DFT results

In2GaAs2Sb [P3m1] / DFT (PBEsol) / lattice constant a: 4.304 Å / lattice constant c: 10.60 Å / density: 5.575 g/cm³ / mean distance to the nearest neighbour: 2.585 Å / shortest distance from As to its first shell of neighbours: 2.469 Å / longest distance from As to its first shell of neighbours: 2.634 Å
Cd5ZnSSe5 [Pm, No. 6], uniaxial [010] strain of +2.4% / RPBE / energy relative to the unstrained cell: 2.101 meV/atom / uniaxial stress, positive in tension: 0.958 GPa
In2GaP2Bi [P3m1, No. 156], ε_biax = -1.5% in the (0001) plane / DFT (r2SCAN) / density of states within about 0.2 eV of the Fermi level: 0.023 states/eV per atom
Cs2Ti6V2O17 [C2/m, No. 12] / PBE+U / lattice constant a: 16.86 Å / lattice constant b: 3.843 Å / lattice constant c: 12.12 Å / β of the conventional cell: 98.80 °
AlNbAs2Cl2 [P2/m], at 2 GPa / PBE+D3(BJ) (remark: doubtful) / density of states within about 0.2 eV of the Fermi level: 0.475 states/eV per atom
InGa2BP4 [P3m1], P3m1 order with 40% unlike pairs / GFN1-xTB (tight binding) / energy relative to the P3m1 order with 20% unlike pairs: -38.59 meV/atom
SnC [P63mc], +3% biaxial strain in the (0001) plane / DFT (PBEsol) / hole mass (harmonic mean over directions): 0.160 m_e / energy relative to the unstrained cell: 26.72 meV/atom / mean in-plane stress, positive in tension: 8.801 GPa
Pb2SeTe [P4mm, No. 99], uniaxial [001] strain of +1% / GFN1-xTB (tight binding) / energy relative to the unstrained cell: 0.377 meV/atom / uniaxial stress, positive in tension: 0.394 GPa
Cs2Pt [P63/mmc, No. 194] / rSCAN / volume: 38.5 Å³/atom
CuAsTe2 [P-4m2, No. 115] / DFT (PBEsol) / formation energy: 0.11 eV/atom
TaW3S8 [Pmm2], -2% biaxial strain in the (010) plane / rev-vdW-DF2 / density of states within about 0.4 eV of the Fermi level: 0.281 states/eV per atom / energy relative to the unstrained cell: 13.84 meV/atom / mean in-plane stress, positive in tension: -6.112 GPa
Co5PdNi [Cm, No. 8], ε_biax = -1% in the (001) plane / DFT (PBE) / lattice constant a: 8.343 Å / lattice constant b: 2.528 Å / lattice constant c: 7.662 Å / density: 9.494 g/cm³ / mean distance to the nearest neighbour: 2.472 Å / shortest distance from Pd to its first shell of neighbours: 2.528 Å
SnZnO2 [P4mm] / PBE+D3(BJ) (remark: without LO-TO splitting) / highest zone-center phonon frequency: 518 cm-1
VFeBi [F-43m, No. 216] / DFT (r2SCAN) / lowest optical phonon at the zone centre (negative if imaginary): 193.7 cm⁻¹
PdFe2 [Fmmm, No. 69] / DFT (PBE) / net magnetic moment: 1.94 μB/atom
InB2N3, two-dimensional (2D) nanosheet, +3% in-plane uniaxial strain perpendicular to the shortest lattice vector / hybrid DFT (HSE06) / calculated smallest direct gap: 4.279 eV
TiN, +1.5% (001) biaxial strain, out-of-plane dimension fixed / PET-OMat-S (machine-learned potential) / lowest optical phonon at the zone centre (negative if imaginary): 445.7 cm⁻¹
Cs5RbCl6 [P-3m1, No. 164] / DFT (LDA) (remark: doubtful: it includes the strain energy of another functional's geometry) / formation energy: -2.14 eV/atom
Mn6InGaC2 [Fm-3m, No. 225], magnetic ordering: ferromagnetic / DFT (LDA) / density of states within about 0.2 eV of the Fermi level: 0.816 states/eV per atom / spin polarisation near the Fermi level: -28.31 % / largest spin moment on one atom: 1.275 μB
Sc2NbVAl4Sb4 [C222], -0.8% biaxial strain in the (010) plane / MACE-MPA-0 (machine-learned potential) / volume: 19.5 Å³/atom
GaN, ε_biax = +3% in the (11-20) plane / LAK (remark: without LO-TO splitting) / highest zone-center phonon frequency: 640 cm-1; vs experimental value: unstrained GaN (P63mc): highest zone-centre phonon 692 cm⁻¹ (300 K, inelastic x-ray scattering)
Tl3ClBr2 [P-6m2, No. 187], ε_biax = -1.2% in the (0001) plane / DFT (PBE) / lowest optical phonon at the zone centre (negative if imaginary): 20.65 cm⁻¹
EuGa4 [I4/mmm] / DFT (PBE) / lattice constant a: 4.431 Å / lattice constant c: 10.62 Å / density: 6.865 g/cm³ / mean distance to the nearest neighbour: 2.719 Å / shortest distance from Eu to its first shell of neighbours: 3.371 Å / longest distance from Eu to its first shell of neighbours: 3.457 Å; vs experimental value: a = 4.42, c = 10.72 Å (diffraction)
AgAuBi2 [Immm] / MACE-MPA-0 (machine-learned potential) (remark: without LO-TO splitting) / highest zone-center phonon frequency: 128 cm-1
HgZnSTe [P3m1, No. 156], ε_biax = +1.5% in the (0001) plane / DFT (r2SCAN) / volume: 27.8 Å³/atom
Fe2PtPd [Cmmm, No. 65], under an applied pressure of 6 GPa / DFT (PBEsol) / volume: 13.0 Å³/atom
MgGaAlSe4 [I-4, No. 82] / DFT (r2SCAN) / formation energy: -1.05 eV/atom
Cd4As2S [P3m1, No. 156], ε_biax = -3% in the (0001) plane / DFT (PBEsol) / density of states within about 0.2 eV of the Fermi level: 0.134 states/eV per atom / energy relative to the unstrained cell: 17.60 meV/atom / mean in-plane stress, positive in tension: -3.026 GPa
Pb5Ge3Si2 [Cm, No. 8] / DFT (r2SCAN) (remark: doubtful: it includes the strain energy of another functional's geometry) / formation energy: 0.30 eV/atom
PrFe2Ge2 [I4/mmm], +2.25% shear strain between [100] and [001] / DFT (PBEsol) (remark: doubtful) / net magnetic moment: 0.31 μB/atom; vs experimental value: unstrained PrFe2Ge2 (I4/mmm): saturation moment per atom 0.6 μB (in a saturating field, along c, 2 K, SQUID magnetisation at 55 kOe)
Y2ScAlN4 [R3m, No. 160] / HSE03 / calculated band gap: 0.99 eV
HCrO2 [Cmcm, No. 63] / DFT (r2SCAN) / lattice constant a: 2.995 Å / lattice constant b: 11.53 Å / lattice constant c: 3.898 Å / density: 4.194 g/cm³ / mean distance to the nearest neighbour: 1.596 Å / shortest distance from Cr to another atom: 1.982 Å; vs experimental value: HCrO2 (bracewellite, Pnma): density 4.286 g/cm³ (calculated from X-ray cell)